| compound | space group | system | functional | remark | result | experimental value |
|---|---|---|---|---|---|---|
| orthorhombic Si₂SnGe | Pmm2, No. 25 | Sb_Si (next to 4 Sn), sublattice concentration 1/12 | AM05 | doubtful: it includes the strain energy of another functional's geometry | substitution energy 0.44 eV | - |
| L12 MnNi3 | Pm-3m | (111) surface, 8.1 Å film | PBEsol | - | surface formation energy 2.43 J/m^2 | - |
| orthorhombic Cu₂SrO₃ | Cmmm, No. 65 | - | r2SCAN | - | density of states within about 0.2 eV of the Fermi energy 0.304 states/eV per atom | - |
| In2Ga3As5 | Cm | neutral As vacancy (site 2 of 5), 30-atom cell | revPBE | - | theoretical highest occupied to lowest unoccupied eigenvalue gap 0.000 eV | - |
| ZrO2 | Pca21 | (100) surface, 8.0 Å film | HSE06@PBE | - | E_vac − E_CBM 2.77 eV | ZrO2 (phase not stated): electron affinity 2.4 eV |
| orthorhombic Sn₃Se₂Te | Immm, No. 71 | neutral Vac_Sn (site 2 of 2), 30-atom supercell, referenced to the pure elements | PBEsol | doubtful: it includes the strain energy of another functional's geometry | formation enthalpy 0.81 eV | - |
| Cu₂Co | - | (0001) surface slab, ~13 Å thick ({111} of the parent cubic lattice), outermost Cu replaced by Ag | PBE | - | theoretical E_gap 0.00 eV | - |
| monoclinic Al₃Ga | C2/m, No. 12 | B_Ga, sublattice concentration 1/9 | PBE | - | density of states within about 0.4 eV of the Fermi energy 0.385 states/eV per atom | - |
| trigonal AlGa₂P₃ | P3m1, No. 156 | - | HSE06@PBE | - | theoretical direct band gap 2.952 eV | - |
| tetragonal Al₂PSb | P-4m2, No. 115 | Ge_Sb, sublattice concentration 1/8 | PBEsol | - | substitution energy 0.71 eV | - |
| B2 RuZr | Pm-3m, No. 221 | (1 1 0) face, film 18.3 angstroms in thickness | PBE | - | WF 4.27 eV | - |
| rhombohedral HfSSe | R3m, No. 160 | - | RPBE | - | theoretical largest eigenvalue gap in the neighborhood of the Fermi level 0.475 eV; theoretical highest occupied to lowest unoccupied eigenvalue gap 0.475 eV | - |
| 1T-HfSe₂ | - | isolated sheet, 1L | rVV10 | - | theoretical E_gap 0.50 eV | HfSe2 (P-3m1): band gap 1.13 eV (n-type) |
| tetragonal TaSiAs | P4/nmm, No. 129 | (1 0 0) face, film 5.2 angstroms in thickness | PBEsol | - | density of states within about 0.2 eV of the Fermi energy 0.811 states/eV per atom | - |
| B1 RbH | - | - | PBE | - | theoretical E_gap 2.89 eV | optical gap 4.91 eV (at an unstated temperature, by optical transmission) |
| rhombohedral Zn₄MgSSe₄ | R3m, No. 160 | Bi_Zn (site 2 of 4), sublattice concentration 1/12 | PBEsol | - | substitution energy 2.24 eV | - |